Simulation summary

r2SCAN+rVV10 run on Cl₂Se₂Ta (space group P1̄, triclinic) finished: ΔHf = -1.10 eV/atom
r2SCAN+rVV10 run on NaAcTl2 (space group Fm-3m) finished: modulus of rigidity = 13.3 GPa, Young's modulus E = 35.7 GPa
PBEsol, harmonic run on BeCd₃S₄ (space group P6₃mc, hexagonal) finished: lowest Γ-point optical phonon frequency (PBEsol, negative if imaginary) = 41 cm^-1, ω_max(Γ) (PBEsol, no NAC) = 527 cm^-1, lowest phonon frequency at cell-doubling q-points (PBEsol, negative if imaginary) = 37 cm^-1, most negative imaginary-mode wavenumber calculated with the PBEsol functional (0 if none) = 0 cm^-1, PBEsol highest phonon frequency ω_max = 544 cm^-1, average phonon frequency (PBEsol) = 223 cm^-1
r2SCAN+U run on AgF₇Fe₂ (space group Cmc2₁, orthorhombic) finished: maximum local magnetic moment = 4.08 Bohr magnetons, volume magnetization μ0M = 0.00 T, E(lowest non-FM order) − E(FM) = -128 meV per magnetic atom
DFT (r2SCAN) run on AlCuPt₂ (space group Pmmn, orthorhombic) finished: density = 14.47 g cm⁻³, energy above the lowest-energy combination of other phases = 38 meV atom⁻¹, cohesive energy (E_coh) = 5.43 eV/atom, density of states at the Fermi energy = 0.28 per eV per atom
r2SCAN+rVV10 run on AgBr₅Pd₂ (space group C2/c, monoclinic) finished: ΔHf = -0.36 eV/atom
DFT (r2SCAN) run on Rh6BeP4 (space group P-43m) finished: magnetic moment = 0.00 Bohr magnetons per atom
a fit to the RPA's screening (on r2SCAN's bands) run on AgAsK₂ (space group Cmcm, orthorhombic) finished: screening parameter = 1.13 Å⁻¹
r2SCAN, harmonic run on Li2YScO4 (space group P2/c) finished: r2SCAN-calculated lowest optical vibrational frequency at Γ (minus sign for imaginary modes) = 66 cm^-1, highest zone-centre mode frequency from r²SCAN, neglecting LO–TO splitting = 675 cm^-1, lowest wavenumber of the cell-doubling phonons calculated with r2SCAN (negative if imaginary) = -12 cm^-1, maximum phonon wavenumber at the r2SCAN level = 739 cm^-1
DFT (r2SCAN) run on Bi3O3(BO3) (space group R-3) finished: average volume per atom = 14.9 Å3/atom
hybrid DFT (HSE06) run on Ba₂LaO₆Pa (space group Fm3̄m, cubic) finished: ΔHf = -3.34 eV/atom
DFT (PBEsol) run on F₁₂Mo₂Pb₃ (space group R3, rhombohedral) finished: ΔHf = -2.25 eV/atom
r2SCAN+rVV10 run on B₂CrFeO₆ (space group R32, rhombohedral) finished: magnetic moment = 0.00 Bohr magnetons per atom
DFT (r2SCAN) run on Ba₂O₈SrV₂ (space group R3m, rhombohedral) finished: density = 4.96 g cm⁻³, energy above the lowest-energy combination of other phases = 9 meV atom⁻¹, cohesive energy (E_coh) = 6.05 eV/atom
DFT (r2SCAN) run on Br₂La₃O₄Rb (space group P4/mmm, tetragonal) finished: computed smallest direct band-gap energy Eg,dir = 3.56 eV
r2SCAN+rVV10 run on AlBCu₂S₄ (space group I4̄2m, tetragonal) finished: average volume per atom = 16.0 Å3/atom
DFT-LDA run on HfI₆In₂ (space group P2₁/c, monoclinic) finished: density = 6.07 g cm⁻³
DFT (r2SCAN) run on AlIr₂Mn (space group P4/mmm, tetragonal) (remark: the magnetic order is undecided) finished: maximum local magnetic moment = 3.64 Bohr magnetons, volume magnetization μ0M = 0.00 T, absolute DOS spin polarization at EF = 0.0 %, E(lowest non-FM order) − E(FM) = -3.1 meV per magnetic atom
r2SCAN+rVV10 run on Cl₅Tl₃Zn (space group Fm3̄m, cubic) finished: magnetic moment = 0.00 Bohr magnetons per atom
hybrid DFT (HSE06) run on BeLi₂O₁₂P₄ (space group C222₁, orthorhombic) finished: computed smallest direct band-gap energy Eg,dir = 7.32 eV, density = 2.22 g cm⁻³, energy above the lowest-energy combination of other phases = 101 meV atom⁻¹
RPBE run on U2MoB6 (space group Pbam), compare: elements finished: bandgap computed using the RPBE functional = 0.00 eV
vdW-DF3-opt2 run on GaLiS₂ (space group P4̄m2, tetragonal) finished: magnetic moment = 0.00 Bohr magnetons per atom
HSEsol run on Hg₂MoSe₂ (space group R3m, rhombohedral) finished: average volume per atom = 22.4 Å3/atom
DFT (r2SCAN) run on CuLaS₂ (space group P2₁/c, monoclinic) finished: magnetic moment = 0.00 Bohr magnetons per atom
hybrid DFT (HSE06) run on Cs2Hg6Te7 (space group P42nm) finished: computed smallest direct band-gap energy Eg,dir = 0.85 eV
hybrid DFT (HSE06) run on CsF₅Tl₄ (space group I4̄, tetragonal) finished: average volume per atom = 29.3 Å3/atom
r2SCAN+rVV10 run on Cl₂In₂SrTe₂ (space group P3m1, trigonal) finished: ΔHf = -1.46 eV/atom
DFT (PBE) run on F₁₃Hf₂Tl₅ (space group C2/m, monoclinic) finished: average volume per atom = 22.1 Å3/atom
DFT (r2SCAN) run on Mn₂NiSe₄ (space group Fd3̄m, cubic) finished: average volume per atom = 20.0 Å3/atom
r2SCANh run on CaCdO₂ (space group I4₁/amd, tetragonal) finished: computed Eg = 2.49 eV [expt.: Cd0.5Ca0.5O (alloy, Fm-3m): optical gap 2.83 eV]
DFT (r2SCAN) run on Be₉H₂₀Li₂ (space group I4̄, tetragonal) finished: computed Eg = 4.66 eV
PBEsol+DMFT at 600 K, paramagnetic run on Ba₂CoO₆W (space group Fm3̄m, cubic) finished: maximum DMFT instantaneous local moment √⟨m_z²⟩ = 2.90 Bohr magnetons, maximum persistent local moment μ_loc (one Cartesian component, paramagnetic DMFT) = 2.9 Bohr magnetons, paramagnetic DFT+DMFT gap = 2.4 eV [expt.: optical gap 2.32 eV (powder, surface photovoltage at room temperature)]